Calculated properties

Crystal	Symmetry	Case	Method	Theoretical bandgap [eV]	observed
CuInSi2O6	R3	-	GW (G₀W₀@r²SCAN)	2.12	-
trigonal iridium silicide Ir3Si2	P-3m1, no. 164	(0001) in-plane biaxial strain of -2%	LDA	0.00	-
B2Al2NP3	P3m1	+1% uniaxial strain along [11-20]	r²SCAN-L	0.00	-
trigonal tin platinum sulfide SnPtS4	P3m1, no. 156	-3% equibiaxial strain in (0001), other strain components zero	B3LYP	1.95	-
Pt5Au	Cmmm	on the lattice of Pt5Ni	r²SCAN	0.00	-
hexagonal intermetallic LaNiIn	P-62m, no. 189	-	r²SCAN	0.00	-
rhombohedral intermetallic V3Mo2	R-3m, no. 166	-	LDA	0.00	-
ScAl3N4	R3m	-2.25% biaxial strain in the (11-20) plane	PBEsol	2.87	-
monoclinic C6H4BrNO	P21/c, no. 14	pressure: 6 GPa	r²SCAN+D3(BJ)-ATM	2.64	-
tetragonal thorium manganese silicide ThMn2Si2	I4/mmm, no. 139	up-up-down spin configuration	HSEsol	0.00	-
tetragonal potassium sodium vanadium selenide KNa2VSe4	I-42m, no. 121	-	HSE06	1.92	-
orthorhombic HfGeO4	Cmmm, no. 65	(100) in-plane biaxial strain of -3.6%	HSE06	3.56	-
monoclinic intermetallic MnAu6Ag2	C2/m, no. 12	-	LDA (VWN)	0.00	-
Ag2Ni2TeO6	C2/m	-	r²SCAN	0.00	-
orthorhombic silver indium telluride AgInTe2	Pna21, no. 33	-	evGW0@r²SCAN	0.74	AgInTe2 (I-42d): band gap = 0.96 eV
monoclinic Hf3PtS2Se6	P2/m, no. 10	uniaxial strain ε = +1% along [010]	rev-vdW-DF2	0.16	-
Ti3V3CN5	P3m1	-	TASK	0.00	-
rhombohedral magnesium yttrium tantalum oxide Mg2YTaO6	R3, no. 146	-	HSEsol	6.00	-
tetragonal YAlO2S	P4mm, no. 99	-3.6% equibiaxial strain in (001), other strain components zero	LAK	4.38	-
In2ZrCl6	P-31m	at 3 GPa	HSE06	2.26	-
trigonal MoW3S7Te	P3m1, no. 156	-	HISS	0.74	-
orthorhombic barium lanthanum copper sulfide BaLaCuS3	Cmcm, no. 63	-	HSE06	2.30	-
orthorhombic Ge3Si3C4	Imm2, no. 44	sheared by +2.25% between the [010] and [100] axes	HSE06	0.00	-
MnWN2	P63/mmc	-	HSE06	0.00	-
tetragonal intermetallic V3Co2	P4/mmm, no. 123	with the lattice vectors of V3Ru2	EV93	0.00	-
NiZn13	C2/m	-	PBEsol	0.00	-
monoclinic strontium calcium vanadium oxide SrCaV2O7	C2, no. 5	with the lattice vectors of CaCdV2O7	HSE06	5.05	-
cubic Mn3Ga	Fm-3m, no. 225	pressure: 6 GPa	HSE06	0.00	Mn3Ga (tetragonal DO22, I4/mmm) at ambient pressure: band gap = 0 eV (a metal, no gap)
monoclinic C6N4	P21/c, no. 14	+1.6% equibiaxial strain in (010), other strain components zero	HSE06+D3(BJ)	3.05	-
monoclinic intermetallic NbW2Mo4	C2/m, no. 12	pressure: 16 GPa	LDA	0.00	-
trigonal yttrium lutetium nitride YLuN2	P-3m1, no. 164	(0001) in-plane biaxial strain of +2.4%	HSE06	0.98	-
La2Co2Sn	R-3m	-	HSE06	0.00	-